Computed values

CaF2-type CoSi₂ | PBE | near-Fermi-level density of states (DOS, window half-width ≈ 0.2 eV): 0.351 states/eV per atom | Fermi velocity averaged over the Fermi surface: 7.341 10⁵ m/s
ZrS₂ (P3̄m1), -1.5% equibiaxial strain in (0001) | GW (G0W0 from PBEsol) | computed minimum vertical band gap: 2.228 eV
Mg₂Pb₃S₄Se (Imm2) | PET-MAD-S 1.6 (machine-learned potential) | atomic volume: 24 Å3/atom
B1 HfN | PET-OMat-S (machine-learned potential) | atomic volume: 12 Å3/atom [experimental value: volume = 11.53 Å³/atom (diffraction)]
SnO, sheet, uniaxial strain of -1.5% parallel to the shortest primitive vector | LDA (VWN) | computed band gap E_g: 2.9 eV
tetragonal WSi₂ (I4/mmm), -3.6% equibiaxial strain in (001) | LDA | atomic volume: 12 Å3/atom [experimental value: unstrained WSi2 (I4/mmm): volume = 13.48 Å³/atom (diffraction)]
ScInN₂ (C2/m), +2% equibiaxial strain in (001) | PET-MAD-S 1.6 (machine-learned potential) | E_strain: 11.81 meV/atom | mean in-plane stress (negative in compression): 7.779 GPa
TiGe2O6 (C2), +3% uniaxial strain along [001] | GLLB-SC | computed minimum vertical band gap: 7.036 eV
B2 PdMn | SevenNet-0 (machine-learned potential) | atomic volume: 15 Å3/atom [experimental value: volume = 15.63 Å³/atom (diffraction)]
PtAgCuAl (Pmmm), +1.6% uniaxial strain along [010] | PBEsol | near-Fermi-level density of states (DOS, window half-width ≈ 0.2 eV): 0.367 states/eV per atom | Fermi velocity averaged over the Fermi surface: 7.134 10⁵ m/s | E_strain: 0.360 meV/atom | uniaxial normal stress (compression negative): 0.771 GPa
CdZnP₄ (F222) | HSE06 | computed band gap E_g: 1.6 eV
beta-FeSe (P4/nmm), on the lattice of FeTe | r2SCAN+rVV10 | near-Fermi-level density of states (DOS, window half-width ≈ 0.2 eV): 0.746 states/eV per atom | Fermi velocity averaged over the Fermi surface: 2.381 10⁵ m/s
phenacite-type Ge₃N₄, -1.5% equibiaxial strain in (0001) | PBE (remark: doubtful: it includes the strain energy of another functional's geometry) | E_strain: 20.87 meV/atom
LaSb₂As₃ (P6̄m2) | LDA (remark: without LO-TO splitting) | highest-frequency Γ mode without LO–TO splitting: 184 cm^-1
HfTiCN (R3m), lattice parameters set to HfZrCN values | r2SCAN | near-Fermi-level density of states (DOS, window half-width ≈ 0.2 eV): 0.337 states/eV per atom | Fermi velocity averaged over the Fermi surface: 6.004 10⁵ m/s
Ti4W3IrSi8 (Pm) | PBEsol | cell parameter a: 5.957 Å | cell parameter along the b axis: 3.966 Å | lattice constant c: 9.565 Å | mass per unit volume: 8.525 g/cm^3 | mean NN distance: 2.484 Å | angle β between the conventional lattice vectors a and c: 90.90 deg
TaV2N3 (P-6m2), on the lattice of TaNb2N3 | PBE (remark: doubtful) | near-Fermi-level density of states (DOS, window half-width ≈ 0.2 eV): 0.139 states/eV per atom
Al₇P₄As₃ (Cm) | GFN1-xTB (tight binding) | atomic volume: 21 Å3/atom
CdCl₂, sheet | HSE06@PBE | computed band gap E_g: 5.2 eV
Co₂Pd₂Mn (R3m), -2.4% equibiaxial strain in (0001) | PBEsol | out-of-plane strain normal to (0001): 1.743 %
Mg₂Zn₃O₅ (Imm2), -1% equibiaxial strain in (010) | rigid-ion Morse (force field) | E_strain: 1.495 meV/atom | mean in-plane stress (negative in compression): -2.002 GPa
Zr5CN4 (C2/m), +2% biaxial strain in the (100) plane | MACE-MPA-0 (machine-learned potential) | atomic volume: 13 Å3/atom
τ-MnAl (P4/mmm) | LDA | atomic volume: 12 Å3/atom
Ba3SrTa2O9 (P-3m1) | PBEsol | atomic volume: 15 Å3/atom [experimental value: Ba3SrTa2O9 (P63/mmc): volume = 16.34 Å³/atom (diffraction)]